Simulation summary

orthorhombic SrCaAsBr (Pmm2, #25), using the SrCaAsI cell parameters
functional: PET-OMat-S (machine-learned potential)
shear modulus (Hill average): 4.59 GPa
Young's modulus (Hill average): 12.34 GPa
Poisson's ratio (Hill average): 0.345
longitudinal speed of sound in a polycrystal: 2.741 km/s
transverse speed of sound in a polycrystal: 1.333 km/s
elastic Debye temperature: 125.0 K

orthorhombic ordered Cd0.5Zn0.5BrI (Pmm2, #25)
functional: PBE+D3(BJ)
shear modulus (Hill average): 6.91 GPa
Young's modulus (Hill average): 17.98 GPa
Poisson's ratio (Hill average): 0.302

orthorhombic InLiTe (Pnma, #62)
functional: PET-OMat-S (machine-learned potential)
shear modulus (Hill average): 11.17 GPa
Young's modulus (Hill average): 27.97 GPa
Poisson's ratio (Hill average): 0.252
longitudinal speed of sound in a polycrystal: 2.609 km/s
transverse speed of sound in a polycrystal: 1.502 km/s
elastic Debye temperature: 163.8 K

rhombohedral Hf2Ti2NbN5 (R3m, #160)
functional: PET-OMat-S (machine-learned potential)
shear modulus (Hill average): 139.3 GPa
Young's modulus (Hill average): 356.0 GPa
elastic constant C11: 438.4 GPa
elastic constant C12: 161.1 GPa
elastic constant C13: 198.1 GPa
elastic constant C33: 406.6 GPa

cubic ScMg3 (Pm-3m, #221), using the ScIn3 cell parameters
functional: PET-OMat-S (machine-learned potential)
shear modulus (Hill average): 16.43 GPa
Young's modulus (Hill average): 43.41 GPa
elastic constant C11: 45.21 GPa
elastic constant C12: 37.96 GPa
elastic constant C44: 39.11 GPa
Poisson's ratio (Hill average): 0.321

tetragonal zirconium orthogermanate (ZrGeO4) (I-4m2, #119)
functional: SevenNet-0 (machine-learned potential)
shear modulus (Hill average): 48.26 GPa
Young's modulus (Hill average): 131.8 GPa
elastic constant C11: 246.9 GPa
elastic constant C12: 107.7 GPa
elastic constant C13: 134.7 GPa
elastic constant C33: 221.3 GPa

hexagonal diamond elemental silicon (P63/mmc, #194)
functional: PET-MAD-S 1.6 (machine-learned potential)
shear modulus (Hill average): 55.53 GPa
Young's modulus (Hill average): 137.4 GPa
elastic constant C11: 166.6 GPa
elastic constant C12: 53.71 GPa
elastic constant C13: 36.86 GPa
elastic constant C33: 197.3 GPa
expt.: Si (Fd-3m): shear modulus = 68.1 GPa (Voigt average of single-crystal constants), Young's modulus = 160 GPa (roughly)

Au7Cu3 (C2)
functional: SevenNet-l3i5 (machine-learned potential)
shear modulus (Hill average): 22.97 GPa
Young's modulus (Hill average): 65.19 GPa

AuCu3-type YIn3
functional: PET-OMAD-S (machine-learned potential)
shear modulus (Hill average): 29.70 GPa
Young's modulus (Hill average): 76.46 GPa
elastic constant C11: 92.62 GPa
elastic constant C12: 43.48 GPa
elastic constant C44: 33.72 GPa
Poisson's ratio (Hill average): 0.287

rhombohedral Li3Ga3NbO8 (R-3m, #166)
functional: MACE-MPA-0 (machine-learned potential)
shear modulus (Hill average): 45.44 GPa
Young's modulus (Hill average): 118.3 GPa
elastic constant C11: 241.6 GPa
elastic constant C12: 90.13 GPa
elastic constant C13: 32.52 GPa
elastic constant C33: 147.2 GPa

rhombohedral MgMnTe2 (R3m, #160)
functional: PET-OMat-S (machine-learned potential)
remark: not the ground state
shear modulus (Hill average): 11.63 GPa
Young's modulus (Hill average): 31.59 GPa
elastic constant C11: 57.23 GPa
elastic constant C12: 30.43 GPa
elastic constant C13: 25.36 GPa
elastic constant C33: 56.83 GPa

tetragonal LaOBiTe2 (P4/nmm, #129)
functional: SevenNet-l3i5+D3(BJ) (machine-learned potential)
shear modulus (Hill average): 17.71 GPa
Young's modulus (Hill average): 47.76 GPa
elastic constant C11: 91.38 GPa
elastic constant C12: 56.61 GPa
elastic constant C13: 33.67 GPa
elastic constant C33: 61.41 GPa

tetragonal rutile vanadium(IV) oxide
functional: MACE-MPA-0 (machine-learned potential)
remark: doubtful: it relaxed to a cell whose proportions differ from the given one's by over 8%
shear modulus (Hill average): 85.25 GPa
Young's modulus (Hill average): 225.3 GPa
elastic constant C11: 272.8 GPa
elastic constant C12: 166.8 GPa
elastic constant C13: 169.7 GPa
elastic constant C33: 344.6 GPa

orthorhombic PbSi3Ge4 (Amm2, #38)
functional: DFT (PBE)
remark: doubtful
shear modulus (Hill average): 35.13 GPa
Young's modulus (Hill average): 86.77 GPa
Poisson's ratio (Hill average): 0.235
longitudinal speed of sound in a polycrystal: 4.527 km/s
transverse speed of sound in a polycrystal: 2.664 km/s
elastic Debye temperature: 303.0 K

HfTiB2 (Pmc21)
functional: PET-MAD-S 1.6 (machine-learned potential)
shear modulus (Hill average): 153.1 GPa
Young's modulus (Hill average): 349.1 GPa
Poisson's ratio (Hill average): 0.140
longitudinal speed of sound in a polycrystal: 6.476 km/s
transverse speed of sound in a polycrystal: 4.189 km/s
elastic Debye temperature: 601.1 K

Al3PAs2 (I-4m2), on the lattice of Ga3PAs2
functional: GFN1-xTB (tight binding)
shear modulus (Hill average): 26.48 GPa
Young's modulus (Hill average): 65.36 GPa
elastic constant C11: 80.86 GPa
elastic constant C12: 14.42 GPa
elastic constant C13: 27.76 GPa
elastic constant C33: 67.22 GPa

trigonal MgCuZn2O4 (P3m1, #156)
functional: SevenNet-l3i5 (machine-learned potential)
shear modulus (Hill average): 27.56 GPa
Young's modulus (Hill average): 76.54 GPa
elastic constant C11: 171.8 GPa
elastic constant C12: 115.3 GPa
elastic constant C13: 91.52 GPa
elastic constant C33: 122.0 GPa

zinc blende Si0.5Ge0.5 (F-43m, #216)
functional: DFT (PBEsol)
shear modulus (Hill average): 54.87 GPa
Young's modulus (Hill average): 132.9 GPa
elastic constant C11: 131.7 GPa
elastic constant C12: 49.08 GPa
elastic constant C44: 66.37 GPa

tetragonal ordered Hf0.5Zr0.5Se2 (I-4m2, #119)
functional: DFT (PBEsol)
remark: doubtful
shear modulus (Hill average): 34.84 GPa
Young's modulus (Hill average): 84.44 GPa
elastic constant C11: 198.4 GPa
elastic constant C12: 24.73 GPa
elastic constant C13: 12.89 GPa
elastic constant C33: 45.35 GPa

orthorhombic ordered AlP0.25As0.75 (Amm2, #38)
functional: PET-MAD-S 1.6 (machine-learned potential)
shear modulus (Hill average): 41.69 GPa
Young's modulus (Hill average): 104.4 GPa
Poisson's ratio (Hill average): 0.253
Vickers hardness (empirical estimate): 6.294 GPa
longitudinal speed of sound in a polycrystal: 6.101 km/s
transverse speed of sound in a polycrystal: 3.510 km/s

orthorhombic VRe3P4 (Pmm2, #25)
functional: PET-OMat-S (machine-learned potential)
shear modulus (Hill average): 105.8 GPa
Young's modulus (Hill average): 274.3 GPa
Poisson's ratio (Hill average): 0.297
longitudinal speed of sound in a polycrystal: 5.790 km/s
transverse speed of sound in a polycrystal: 3.114 km/s
elastic Debye temperature: 429.9 K

trigonal tellurium (P3121, #152)
functional: SevenNet-0 (machine-learned potential)
remark: doubtful: it relaxed to a cell whose proportions differ from the given one's by over 8%
shear modulus (Hill average): 3.86 GPa
Young's modulus (Hill average): 8.34 GPa
elastic constant C11: 17.06 GPa
elastic constant C12: 4.67 GPa
elastic constant C13: 1.08 GPa
elastic constant C33: 1.18 GPa
expt.: shear modulus = 16 GPa (trigonal), Young's modulus = 41 GPa, C11 = 32.7 GPa (trigonal, single crystal), C12 = 8.6 GPa (trigonal, single crystal), C13 = 25.7 GPa (single crystal), C33 = 72.2 GPa (single crystal, 295 K, sound velocity)

monoclinic ordered NiCd0.5Zn0.5O2 (Cm, #8)
functional: MACE-MPA-0 (machine-learned potential)
remark: not the ground state; doubtful: it relaxed to a cell whose proportions differ from the given one's by over 8%
shear modulus (Hill average): 26.73 GPa
Young's modulus (Hill average): 74.56 GPa
Poisson's ratio (Hill average): 0.395
longitudinal speed of sound in a polycrystal: 5.141 km/s
transverse speed of sound in a polycrystal: 2.144 km/s
elastic Debye temperature: 308.5 K

orthorhombic TiWCo3Ni3 (Pmm2, #25)
functional: PET-OMat-S (machine-learned potential)
shear modulus (Hill average): 112.5 GPa
Young's modulus (Hill average): 288.0 GPa
Poisson's ratio (Hill average): 0.280
longitudinal speed of sound in a polycrystal: 5.945 km/s
transverse speed of sound in a polycrystal: 3.288 km/s
elastic Debye temperature: 481.0 K

rhombohedral ordered Sn0.125Si0.875C (R3m, #160)
functional: PET-OMAD-S (machine-learned potential)
shear modulus (Hill average): 152.5 GPa
Young's modulus (Hill average): 364.4 GPa
elastic constant C11: 422.3 GPa
elastic constant C12: 108.1 GPa
elastic constant C13: 59.94 GPa
elastic constant C33: 490.9 GPa

trigonal Ca2AsCl (P3m1, #156)
functional: PET-MAD-S 1.6 (machine-learned potential)
shear modulus (Hill average): 9.66 GPa
Young's modulus (Hill average): 26.59 GPa
elastic constant C11: 62.43 GPa
elastic constant C12: 22.19 GPa
elastic constant C13: 22.58 GPa
elastic constant C33: 64.68 GPa

tetragonal ordered Ba0.5Ca0.5TiO3 (I-42m, #121)
functional: rigid-ion Morse (force field)
remark: doubtful
shear modulus (Hill average): 95.37 GPa
Young's modulus (Hill average): 240.7 GPa
Poisson's ratio (Hill average): 0.262
longitudinal speed of sound in a polycrystal: 7.656 km/s
transverse speed of sound in a polycrystal: 4.349 km/s
elastic Debye temperature: 626.0 K

orthorhombic MnFe2Pd4Ni5 (Pmmm, #47)
functional: PET-OMat-S (machine-learned potential)
shear modulus (Hill average): 74.28 GPa
Young's modulus (Hill average): 194.0 GPa
Poisson's ratio (Hill average): 0.306
longitudinal speed of sound in a polycrystal: 5.271 km/s
transverse speed of sound in a polycrystal: 2.789 km/s
elastic Debye temperature: 396.4 K

rhombohedral ordered In0.8Al0.2P (R3m, #160)
functional: SevenNet-l3i5 (machine-learned potential)
shear modulus (Hill average): 37.29 GPa
Young's modulus (Hill average): 93.52 GPa
elastic constant C11: 117.2 GPa
elastic constant C12: 37.39 GPa
elastic constant C13: 35.15 GPa
elastic constant C33: 120.5 GPa

CaF2-type nickel disilicide
functional: SevenNet-l3i5 (machine-learned potential)
shear modulus (Hill average): 17.16 GPa
Young's modulus (Hill average): 49.65 GPa
elastic constant C11: 169.8 GPa
elastic constant C12: 147.6 GPa
elastic constant C44: 22.97 GPa

trigonal AgTlSe2 (P3m1, #156)
functional: MACE-MPA-0 (machine-learned potential)
shear modulus (Hill average): 8.05 GPa
Young's modulus (Hill average): 22.54 GPa
elastic constant C11: 47.66 GPa
elastic constant C12: 33.17 GPa
elastic constant C13: 28.39 GPa
elastic constant C33: 64.84 GPa

orthorhombic ordered LiGa0.5Al0.5O2 (C2221, #20)
functional: SevenNet-0+D3(BJ) (machine-learned potential)
shear modulus (Hill average): 39.32 GPa
Young's modulus (Hill average): 103.2 GPa